Crystal, Symmetry, Case, Functional, Remark, Highest Γ-point phonon frequency [cm^-1], observed
GaRh2Mn, Fm-3m, "+1.5% [001] uniaxial strain, lateral dimensions fixed", DFT (PBEsol), without LO-TO splitting, 235, -
CrCu2S4, P-42m, "(001) biaxial strain, ε = +1%", DFT-LDA, without LO-TO splitting, 492, -
InLiS2, I4_1/amd, -, SevenNet-l3i5 (machine-learned potential), without LO-TO splitting, 284, "InLiS2 (Pna21): highest zone-centre phonon 400.4 cm⁻¹ (single crystal, polarized infrared reflectivity fit)"
In2GeTe, I-42d, "(001) biaxial strain, ε = +0.8%", PET-MAD-S 1.6 (machine-learned potential), without LO-TO splitting, 240, -
AgLuOSe, P4/nmm, -, DFT (PBEsol), without LO-TO splitting, 523, -
ZnAgCuSiSTe3, P1, "+1.6% biaxial strain in (001), no Poisson relaxation", hybrid DFT (HSE06), without LO-TO splitting, 433, -
GaCl, Cmcm, under uniaxial strain of -0.8% in the [001] direction, r²SCAN+D3(BJ), doubtful: it relaxed to a cell whose proportions differ from the given one's by over 8%; without LO-TO splitting, 339, -
PbBrI, R-3m, "(0001) biaxial strain, ε = -1%", HSE06+D3, without LO-TO splitting, 135, -
BiAgOSe, P4/nmm, "(110) biaxial strain, ε = -1.5%", DFT (r2SCAN), without LO-TO splitting, 417, -
In3GaAs3Sb, Pm, "+1.5% uniaxial strain along [001], other dimensions held", PET-OMat-S (machine-learned potential), without LO-TO splitting, 207, -
CuBrCl, P2_1/m, fixed AgBrCl cell, r²SCAN+D3(BJ), without LO-TO splitting, 264, -
Nb, Fddd, at 3 GPa, GFN1-xTB (tight binding), without LO-TO splitting, 167, -